DFT (PBEsol) gives monoclinic Si<sub>4</sub>CSn<sub>3</sub> (Pm) (+1.6% uniaxial strain along [100]) a volume per atom of 21.7 Å³ per atom.

BLYP gives cubic perovskite caesium cadmium chloride (-1.5% biaxial strain in the (001) plane) a volume per atom of 31.9 Å³ per atom. In experiments on unstrained CsCdCl3 (Pm-3m), the volume is 28.12 Å³/atom (diffraction).

PET-OMat-S (machine-learned potential) gives orthorhombic iridium ditelluride (Pnnm) a volume per atom of 24.7 Å³ per atom. Experimentally, IrTe2 (C2) has a volume of 23.77 Å³/atom (100 K, diffraction).

DFT (PBE) predicts that tetragonal ScCu<sub>2</sub> (I4/mmm) has a volume per atom of 15.2 Å³ per atom.

r2SCAN+rVV10 gives Fe (Fm-3m) (spins ferromagnetic) (remark: doubtful) a volume per atom of 12.0 Å³ per atom. When Fe (Fm-3m) is measured, the volume is 11.58 Å³/atom (diffraction).

DFT (r2SCAN) predicts that orthorhombic TiNbSi<sub>2</sub> (Immm) has a volume per atom of 15.1 Å³ per atom.

MACE-MPA-0 (machine-learned potential) predicts that ScCo3C (Pm-3m) has a volume per atom of 10.9 Å³ per atom.

DFT (PBEsol) predicts that hexagonal AgScO<sub>2</sub> (P6<sub>3</sub>/mmc) has a volume per atom of 13.6 Å³ per atom.

MACE-MPA-0 (machine-learned potential) predicts that rhombohedral ordered Sn<sub>0.5</sub>Ge<sub>2.5</sub>N<sub>4</sub> (R-3m) has a volume per atom of 10.8 Å³ per atom.

rev-vdW-DF2 predicts that rhombohedral PbSb<sub>2</sub>Te<sub>4</sub> (R-3m) has a volume per atom of 33.2 Å³ per atom.

DFT (PBE) predicts that Ti4AlGeC2 (P-6m2) (+1.2% biaxial strain in the (0001) plane) has a volume per atom of 14.0 Å³ per atom.

DFT (PBE) gives VMoAs2 (P3m1) a volume per atom of 15.8 Å³ per atom.

DFT (PBEsol) predicts that hexagonal Ca<sub>3</sub>Ag<sub>3</sub>PAs<sub>2</sub> (P-6) (-1.2% biaxial strain in the (0001) plane) has a volume per atom of 19.8 Å³ per atom.

PET-OMat-S (machine-learned potential) gives copper a volume per atom of 11.8 Å³ per atom. As measured, it has a volume of 11.79 Å³/atom (293 K, diffraction).

DFT (PBEsol) gives orthorhombic ZrHf<sub>2</sub>NbN<sub>4</sub> (Cmmm) (+2.4% uniaxial strain along [010]) a volume per atom of 11.4 Å³ per atom.

PET-OMat-S (machine-learned potential) gives tetragonal YGa<sub>2</sub>AlN<sub>4</sub> (P-42m) a volume per atom of 13.0 Å³ per atom.

DFT (PBE) gives L12 Fe<sub>3</sub>Ni (remark: doubtful) a volume per atom of 11.7 Å³ per atom.

DFT (PBEsol) predicts that trigonal ordered Sc<sub>0.5</sub>Ga<sub>0.5</sub>N (P3m1) has a volume per atom of 12.8 Å³ per atom.

DFT (PBEsol) predicts that T2-W<sub>5</sub>B<sub>2</sub>Si has a volume per atom of 12.5 Å³ per atom.

DFT (PBEsol) gives Cs2AgBiBr6 (Fm-3m) a volume per atom of 35.0 Å³ per atom.

SevenNet-l3i5+D3(BJ) (machine-learned potential) predicts that monoclinic ordered Ta<sub>1.5</sub>Nb<sub>0.5</sub>O<sub>5</sub> (Pm) (at 5 GPa) has a volume per atom of 13.8 Å³ per atom.

PET-OMAD-S (machine-learned potential) gives Cs2GeBrI5 (I4mm) a volume per atom of 39.1 Å³ per atom.

SevenNet-0 (machine-learned potential) predicts that tetragonal ordered PbS<sub>0.75</sub>Se<sub>0.25</sub> (P4/mmm) has a volume per atom of 27.9 Å³ per atom.

DFT-LDA gives trigonal GaAlNAs (P3m1) (-1% biaxial strain in the (0001) plane) a volume per atom of 16.0 Å³ per atom.

DFT (PBE) predicts that chalcopyrite silver gallium telluride has a volume per atom of 31.5 Å³ per atom. Experiment gives it a volume of 29.51 Å³/atom (diffraction).

PET-OMat-S (machine-learned potential) predicts that Sr2Pd2In (C2/c) (+0.8% uniaxial strain along [001]) has a volume per atom of 26.4 Å³ per atom. When unstrained Sr2Pd2In (C2/c) is measured, the volume is 25.54 Å³/atom (diffraction).

RPBE predicts that NiS (P42/m) has a volume per atom of 15.0 Å³ per atom. When NiS (R3m) is measured, the volume is 14.02 Å³/atom (diffraction).

SevenNet-0 (machine-learned potential) predicts that cubic La<sub>2</sub>FeTiS<sub>6</sub> (Fm-3m) has a volume per atom of 19.2 Å³ per atom.

PET-OMat-S (machine-learned potential) predicts that MnP-type nickel monosilicide (-0.8% biaxial strain in the (001) plane) has a volume per atom of 12.0 Å³ per atom. In the lab, unstrained NiSi (Pnma) shows a volume of 12.09 Å³/atom (diffraction).

r2SCAN+D3(BJ) gives cubic elemental silver (Im-3m) a volume per atom of 17.0 Å³ per atom. In the lab, Ag (Fm-3m) shows a volume of 16.87 Å³/atom (diffraction).

PBEsol+D3(BJ) gives cubic Cu<sub>2</sub>AuIn (F-43m) (at 4 GPa) a volume per atom of 14.4 Å³ per atom.

MACE-MPA-0 (machine-learned potential) gives monoclinic ordered Sc<sub>0.6</sub>In<sub>0.4</sub>N (C2/m) (+1% uniaxial strain along [001]) a volume per atom of 12.1 Å³ per atom.